- CGe5Si2 (Pm), As-for-Ge substitution (site 3 of 5), substitution level 1/20: PBEsol (remark: doubtful: a missing or small moment may come from starting with too little spin, or none) density of states within about 0.4 eV of the Fermi level 0.181 states/eV per atom
- ordered Si0.5Ge0.5 (R3m), neutral Si vacancy (site 5 of 8), 48-atom supercell, Si-rich conditions: r2SCAN (remark: doubtful) formation energy 3.1 eV
- (110)-oriented Ca2N5W2 surface (C2/m), slab thickness = 14.0 Å: r²SCAN+SOC calculated smallest direct gap 0.442 eV
- CsAuTe2Se (C2/c): HSE06 volume 39 Å³/atom
- (110)-oriented Mg2O7V2 surface (C2/m), slab thickness = 15.1 Å: HISS calculated smallest direct gap 5.207 eV
- Ba2Cu4Ge3Sn (P-4m2), neutral Ge vacancy (4-fold site), 30-atom cell, chemical potentials of the pure elements: BEEF-vdW (remark: doubtful: it includes the strain energy of another functional's geometry) formation energy 0.7 eV
- (110)-oriented ordered Cd0.5Hg0.5S surface (I-42d), slab thickness = 4.1 Å: PET-OMat-S (machine-learned potential) surface energy 0.2 J/m2
- Ba2La2N10TiZr3 (I4mm): r2SCAN volume 16 Å³/atom
- Ga4La3Y (P4/mmm), neutral La vacancy (14-fold site), simulation box of 32 atoms: PBEsol density of states within about 0.4 eV of the Fermi level 0.741 states/eV per atom
- L10 NiPt (P4/mmm): PBEsol density of states within about 0.4 eV of the Fermi level 1.511 states/eV per atom, spin polarisation near the Fermi level -32.31 %, largest spin moment on one atom 0.691 μB, orbital moment of the most magnetic element 0.018 μB [experimental value: Ni0.5Pt0.5 (alloy, Fm-3m): ordered moment 0.28 μB (for Ni, magnetic diffuse neutron scattering)]
- AlCu3 (P3m1): HSE06 density of states within about 0.4 eV of the Fermi level 0.247 states/eV per atom
- Ti2TaNb3 (P-1), (010) surface, 16.0 Å film: r2SCAN density of states within about 0.2 eV of the Fermi level 1.343 states/eV per atom
- CaGa3Mg (I-4m2): PBEsol volume 20 Å³/atom
- (100)-oriented GeSbTa surface (P4/nmm), slab thickness = 7.4 Å: LDA work function 4.7 eV
- (101)-oriented PtTa2 surface (I4/mcm), slab thickness = 12.0 Å: PBEsol density of states within about 0.2 eV of the Fermi level 0.936 states/eV per atom
- (001)-oriented F3Sn surface (Fm-3m), slab thickness = 13.0 Å: HSE06 calculated smallest direct gap 4.521 eV
- Si4Ta3TiV4 (I4mm): PBEsol formation energy -0.6 eV/atom
- MnNiS4 (C2/m), sheet, 1L nanosheet: HSE06 ionization potential 6.0 eV
- ordered Cd0.6Zn0.4Te (Cm): PBEsol formation energy -0.4 eV/atom
- CoNiSi3Ta (R3m), In-for-Si substitution (next to 3 Co and 1 Ni), substitution level 1/12: HSE06 substitution energy 2.4 eV
- Mo3Se3Te5W (P1): PBEsol+DMFT largest lasting moment of a d shell in the paramagnet 0.044 μB, largest instantaneous moment of a d shell 1.782 μB
- MoNbSe8W2 (Cm), neutral antisite Nb on the W sublattice (site 2 of 2), simulation box of 24 atoms: r²SCAN+SOC density of states within about 0.4 eV of the Fermi level 0.408 states/eV per atom
- Cs2Ca2H2ClF3 (Fmmm): HISS calculated band gap 5.7 eV
- (100)-oriented LaPdSb2 surface (P4/nmm), slab thickness = 4.5 Å: optB88-vdW work function 4.2 eV